Simulation summary

A substitutional Ta impurity at the W site (Ta_W) in rhombohedral MoW2N3 [#155] (12.5% Ta-doped) was studied in LDA, where its density of electronic states g(E) within roughly 0.4 eV on either side of the Fermi level equals 0.514 states/eV per atom. tetragonal Fe4AsP [#99] was studied in PBE (remark: not the ground state), where its density of electronic states g(E) within roughly 0.4 eV on either side of the Fermi level equals 0.967 states/eV per atom, its spin polarization ratio near the Fermi energy equals -55.79 % and its maximum site-projected spin moment equals 2.365 Bohr magnetons. Within BLYP, orthorhombic ZrW2N3 [#36] is found to have a density of electronic states g(E) within roughly 0.4 eV on either side of the Fermi level of 0.289 states/eV per atom. A neutral Au vacancy defect (v_Au) (next to 12 Au) in cubic AgAu7 [#225] (32 atoms/cell) was studied in r²SCAN (remark: doubtful), where its density of electronic states g(E) within roughly 0.4 eV on either side of the Fermi level equals 0.263 states/eV per atom. A substitutional Mg impurity at the In site (Mg_In) in orthorhombic TlInBi2 [#51] (12.5% Mg-doped) was studied in r²SCAN (remark: doubtful: the cells may differ in a second way, such as a distortion that only some of them made, so their differences needn't come from the stated change), where its density of electronic states g(E) within roughly 0.4 eV on either side of the Fermi level equals 0.418 states/eV per atom. Within PBE, a substitutional In impurity at the Pb site (In_Pb) in cubic Ta6SnPb [#200] (1 of 4 replaced) (remark: doubtful) is found to have a density of electronic states g(E) within roughly 0.4 eV on either side of the Fermi level of 0.940 states/eV per atom. orthorhombic Ti4GaAl3 [#47] was studied in PBEsol, where its density of electronic states g(E) within roughly 0.4 eV on either side of the Fermi level equals 0.864 states/eV per atom. A substitutional Sn impurity at the As site (Sn_As) in cubic Ag3AsO4 (trisilver arsenate) [#218] (1 of 4 replaced) was studied in PBE (remark: doubtful), where its density of electronic states g(E) within roughly 0.4 eV on either side of the Fermi level equals 0.235 states/eV per atom. Within PBEsol, neutral La on the Y site (La_Y) in orthorhombic LaYNi2C4 [#25] (32 atoms/cell) is found to have a density of electronic states g(E) within roughly 0.4 eV on either side of the Fermi level of 0.378 states/eV per atom. Within r²SCAN, a substitutional Ta impurity at the Sc site (Ta_Sc) in hexagonal ScHf5 [#189] (1 of 6 replaced) is found to have a density of electronic states g(E) within roughly 0.4 eV on either side of the Fermi level of 0.739 states/eV per atom. As substituting for Pb in TaPbS2 [P63/mmc] (1 in 8) was studied in MS2 (remark: doubtful), where its density of electronic states g(E) within roughly 0.4 eV on either side of the Fermi level equals 0.326 states/eV per atom. Within PBE, tetragonal Pt6InSb [#123] is found to have a density of electronic states g(E) within roughly 0.4 eV on either side of the Fermi level of 0.436 states/eV per atom. Within r²SCAN, a neutral P vacancy defect (v_P) (next to 6 Hf and 3 Ru) in trigonal HfRuP [#157] (27 atoms/cell) is found to have a density of electronic states g(E) within roughly 0.4 eV on either side of the Fermi level of 0.419 states/eV per atom. A substitutional Zr impurity at the Nb site (Zr_Nb) in cubic TiNbCo4 [#216] (1 of 4 replaced) was studied in PBEsol, where its density of electronic states g(E) within roughly 0.4 eV on either side of the Fermi level equals 1.425 states/eV per atom and its spin polarization ratio near the Fermi energy equals -7.33 %. A substitutional Al impurity at the Si site (Al_Si) in orthorhombic Ti2SiGe [#47] (12.5% Al-doped) was studied in PBE, where its density of electronic states g(E) within roughly 0.4 eV on either side of the Fermi level equals 0.669 states/eV per atom. Within r²SCAN, monoclinic ZrTiN2 [#6] is found to have a density of electronic states g(E) within roughly 0.4 eV on either side of the Fermi level of 0.401 states/eV per atom. tetragonal ThAsTe [#129] was studied in LDA, where its density of electronic states g(E) within roughly 0.4 eV on either side of the Fermi level equals 0.298 states/eV per atom. A substitutional Ag impurity at the Fe site (Ag_Fe) in tetragonal FeIn2S4 (iron diindium tetrasulfide) [#141] (1 of 4 replaced) was studied in rSCAN, where its density of electronic states g(E) within roughly 0.4 eV on either side of the Fermi level equals 0.201 states/eV per atom, its spin polarization ratio near the Fermi energy equals -98.11 %, its cell spin magnetic moment equals 13 Bohr magnetons and its maximum site-projected spin moment equals 3.591 Bohr magnetons. Within LDA, a neutral V-on-Mo antisite in MoVS2Te2 [P3m1] (24-atom cell) is found to have a density of electronic states g(E) within roughly 0.4 eV on either side of the Fermi level of 0.556 states/eV per atom, a spin polarization ratio near the Fermi energy of -13.65 %, a cell spin magnetic moment of 2.957 Bohr magnetons and a maximum site-projected spin moment of 0.595 Bohr magnetons. Within PBEsol, a substitutional Sn impurity at the Sb site (Sn_Sb) in tetragonal dimanganese antimonide [#129] (1 of 8 replaced) (remark: not the ground state; doubtful: two programs disagree under PBEsol) is found to have a density of electronic states g(E) within roughly 0.4 eV on either side of the Fermi level of 1.122 states/eV per atom, a spin polarization ratio near the Fermi energy of 2.07 % and a cell spin magnetic moment of 38.18 Bohr magnetons. trigonal Ti2VCN2 [#156] was studied in PBEsol, where its density of electronic states g(E) within roughly 0.4 eV on either side of the Fermi level equals 0.443 states/eV per atom. Within LAK, a substitutional Pb impurity at the As site (Pb_As) (site 2 of 2) in orthorhombic Nb3AsP2 [#44] (16.7% Pb-doped) is found to have a density of electronic states g(E) within roughly 0.4 eV on either side of the Fermi level of 0.266 states/eV per atom. Within r²SCAN, a substitutional Pd impurity at the Cu site (Pd_Cu) in monoclinic Co2Cu [#10] (25% Pd-doped) is found to have a density of electronic states g(E) within roughly 0.4 eV on either side of the Fermi level of 0.822 states/eV per atom, a spin polarization ratio near the Fermi energy of -66.61 %, a cell spin magnetic moment of 15.17 Bohr magnetons and a maximum site-projected spin moment of 1.967 Bohr magnetons. A substitutional Hf impurity at the Th site (Hf_Th) in tetragonal ThCr2Si2 [#139] (1 of 5 replaced) was studied in PBEsol, where its density of electronic states g(E) within roughly 0.4 eV on either side of the Fermi level equals 0.810 states/eV per atom, its cell spin magnetic moment equals 0.000 Bohr magnetons and its maximum site-projected spin moment equals 1.878 Bohr magnetons. TiGeSi [Fdd2] was studied in LDA, where its density of electronic states g(E) within roughly 0.4 eV on either side of the Fermi level equals 0.358 states/eV per atom. rhombohedral Ti2CN [#166] was studied in PBEsol, where its density of electronic states g(E) within roughly 0.4 eV on either side of the Fermi level equals 0.320 states/eV per atom. Within r²SCAN, tetragonal Fe2B (iron hemiboride) [#140] is found to have a density of electronic states g(E) within roughly 0.4 eV on either side of the Fermi level of 0.479 states/eV per atom, a spin polarization ratio near the Fermi energy of -34.36 % and a maximum site-projected spin moment of 2.321 Bohr magnetons. Experimentally, it has an ordered moment of 1.9 μB (tetragonal CuAl2-type, for Fe). Within r²SCAN, a neutral N vacancy defect (v_N) (site 3 of 6) in monoclinic W3Mo5N8 [#8] (32 atoms/cell) is found to have a density of electronic states g(E) within roughly 0.4 eV on either side of the Fermi level of 0.366 states/eV per atom. Cl substituting for Se (next to 3 W) in NbWSe4 [P-6m2] (1 in 16) was studied in rev-vdW-DF2, where its density of electronic states g(E) within roughly 0.4 eV on either side of the Fermi level equals 0.424 states/eV per atom. TaNbN2 [Cm] was studied in PBEsol, where its density of electronic states g(E) within roughly 0.4 eV on either side of the Fermi level equals 0.131 states/eV per atom. Within PBE, ZrSn3AsTe7 [Cm] (far pair) is found to have a density of electronic states g(E) within roughly 0.4 eV on either side of the Fermi level of 0.575 states/eV per atom. N substituting for C in ZnSiCS [R3m] (1 in 7) was studied in r²SCAN, where its density of electronic states g(E) within roughly 0.4 eV on either side of the Fermi level equals 0.144 states/eV per atom.